Q: What does PBEsol give for CCo<sub>2</sub>RuSc in P4/mmm ((001)-plane biaxial strain: +2%)?
A: The computed band gap is 0.00 eV.

Q: What does SCAN+rVV10 give for NbRu<sub>2</sub>Zr in P4/mmm?
A: The heat of formation is -0.52 eV atom⁻¹.

Q: What does GW (G₀W₀@HSE06) give for ordered ZnS<sub>0.5</sub>Te<sub>0.5</sub> in P3m1 (uniaxially strained by +2% along [11-20])?
A: The computed direct gap E<sub>g</sub>,dir is 1.691 eV.

Q: What does MACE-MPA-0 (machine-learned potential) give for Ba3ZnO in Pm-3m?
A: The frequency of the lowest Γ-point optical mode (negative values denote imaginary frequencies) is 36.42 cm^-1.

Task: estimate the rVV10 result for Se<sub>6</sub>Sn<sub>2</sub>Ti in C2/m ((001)-plane biaxial strain: -3%).
Answer: frequency of the lowest Γ-point optical mode (negative values denote imaginary frequencies) 32.50 cm^-1

Q: What does PBEsol give for I<sub>4</sub>Na<sub>2</sub>Pb in Cmmm ((001)-plane biaxial strain: +2.4%)?
A: The computed direct gap E<sub>g</sub>,dir is 3.016 eV.

Q: What does HSE06 give for B<sub>2</sub>BaS<sub>6</sub>Si in P1?
A: The mass density is 3.263 g/cm^3, the average nearest-neighbour interatomic distance is 2.082 Å, the unit-cell parameter a is 5.785 Å, the b-axis length is 5.921 Å, the c-axis lattice parameter is 6.000 Å and the average nearest-neighbor distance at the 2-coordinate S site is 2.002 Å.

Q: What does r2SCAN give for Ta<sub>2</sub>V<sub>5</sub> in I4/mmm (remark: without LO-TO splitting)?
A: The highest-frequency Γ mode without LO–TO splitting is 272 cm^-1.

Q: What does PBEsol give for ZnScAlSSe3 in P1?
A: The G<sub>VRH</sub> is 12.25 GPa, the aggregate Young's modulus Y (VRH) is 32.76 GPa, the Hill-averaged Poisson ratio is 0.337, the longitudinal wave velocity of the polycrystalline aggregate is 3.578 km/s and the polycrystalline shear wave velocity is 1.775 km/s.

Task: estimate the HSE06 result for InN<sub>3</sub>ScY in Imm2 ((001)-plane biaxial strain: -1%).
Answer: computed direct gap E<sub>g</sub>,dir 2.644 eV

Q: What does LDA give for Ba2ScRuO6 in Fm-3m (remark: not the ground state)?
A: The average DOS within approximately ±0.2 eV of the Fermi level is 0.503 states/eV per atom, the spin polarisation in the vicinity of the Fermi level is 25.37 % and the largest atomic spin magnetic moment is 1.155 μ_B.
Experiment gives Ba2ScRuO6 (Fm-3m) an ordered moment of 2.04 μB (for Ru, 3 K, neutron powder diffraction).

Task: estimate the r2SCAN+rVV10 result for SnO2 in Pnma.
Answer: computed direct gap E<sub>g</sub>,dir 1.950 eV
Experiment gives SnO2 (P42/mnm) a band gap of 3.5 eV (approximate).

Task: estimate the PET-OMAD-S (machine-learned potential) result for ScMoV4 in F-43m.
Answer: average volume per atom 14.6 Å³ per atom

Q: What does PET-OMAD-S (machine-learned potential) give for double perovskite GeLa<sub>2</sub>MgO<sub>6</sub> (under an applied pressure of 10 GPa)?
A: The average volume per atom is 11.2 Å³ per atom.

Q: What does DD-RSH-CAM give for POFCl2 in P21/c (at 4 GPa)?
A: The computed direct gap E<sub>g</sub>,dir is 9.733 eV.

Q: What does r2SCAN give for C<sub>3</sub>W<sub>4</sub> in Cmmm (keeping the V<sub>4</sub>C<sub>3</sub> lattice)?
A: The average nearest-neighbour interatomic distance is 2.063 Å and the average W-site bond length (first coordination sphere) is 2.085 Å.

Q: What does SCAN0 give for Na<sub>2</sub>PtS<sub>2</sub> in Cmc2<sub>1</sub>?
A: The computed band gap is 3.20 eV.

Q: What does PBEsol give for Al<sub>2</sub>PtRu<sub>3</sub>Ti<sub>2</sub> in P4/mmm?
A: The frequency of the lowest Γ-point optical mode (negative values denote imaginary frequencies) is 76.23 cm^-1, the ρ<sub>ph</sub>(300 K) in the ab plane is 16.53 μΩ·cm, the c-axis resistivity due to electron-phonon scattering at 300 K is 51.06 μΩ·cm, the electron-phonon coupling parameter is 0.209 and the electron mean free path at 300 K is 15.81 nm.

Task: estimate the PBEsol result for GaNTi<sub>6</sub> in R-3.
Answer: average DOS within approximately ±0.2 eV of the Fermi level 1.008 states/eV per atom, G<sub>VRH</sub> 62.87 GPa, aggregate Young's modulus Y (VRH) 163.8 GPa, C<sub>11</sub> 223.6 GPa, C<sub>12</sub> 89.03 GPa and C<sub>13</sub> 90.34 GPa

Task: estimate the HSE06 result for WAlO4 in Cmmm.
Answer: average volume per atom 9.8 Å³ per atom
Experiment gives WAlO4 (C2/m) a volume of 9.78 Å³/atom (diffraction).

Task: estimate the PBEsol result for PrAuSi in P63mc.
Answer: average volume per atom 21.3 Å³ per atom

Q: What does HSE06 give for B19 IrMo (-3% uniaxial deformation along [001], cell otherwise fixed)?
A: The average DOS within approximately ±0.2 eV of the Fermi level is 0.486 states/eV per atom, the average v<sub>F</sub> is 7.133 10⁵ m/s, the elastic strain energy is 27.69 meV per atom and the uniaxial stress σ (positive in tension) is -21.46 GPa.

Task: estimate the HSE06 result for ordered GaP<sub>0.8</sub>Sb<sub>0.2</sub> in Imm2 ((100)-plane biaxial strain: +0.5%).
Answer: computed direct gap E<sub>g</sub>,dir 1.403 eV, elastic strain energy 0.603 meV per atom and average in-plane stress (tensile positive) 0.875 GPa

Q: What does r2SCAN+D3(BJ)-ATM give for Ge<sub>2</sub>La<sub>2</sub>ScZr in Immm (under an applied pressure of 4 GPa)?
A: The average volume per atom is 24.0 Å³ per atom.

Q: What does HSE06 give for eta-Mn<sub>3</sub>N<sub>2</sub>?
A: The computed band gap is 0.00 eV.

Q: What does PBEsol give for AlInMg in Imma (remark: without LO-TO splitting)?
A: The highest-frequency Γ mode without LO–TO splitting is 392 cm^-1.

Task: estimate the TPSS result for Cu<sub>3</sub>Ti in Pm-3m.
Answer: heat of formation 0.13 eV atom⁻¹

Q: What does r2SCAN give for Ir<sub>5</sub>PTi in P4/mmm?
A: The average volume per atom is 14.3 Å³ per atom.

Q: What does r2SCAN-L give for Cd<sub>2</sub>SSe<sub>3</sub>Zn<sub>2</sub> in Amm2?
A: The average volume per atom is 25.0 Å³ per atom.

Q: What does r2SCAN give for PtRhVW in Pmmm ([100]–[001] shear strain: +1.5%)?
A: The frequency of the lowest Γ-point optical mode (negative values denote imaginary frequencies) is 106.0 cm^-1.

Task: estimate the PBEsol result for zinc-blende BeSe in F-43m ((111)-plane biaxial strain: +2.4%).
Answer: average volume per atom 17.5 Å³ per atom

Task: estimate the r2SCAN result for Zr8CuRuRh2 in I4/mmm (remark: without LO-TO splitting).
Answer: highest-frequency Γ mode without LO–TO splitting 232 cm^-1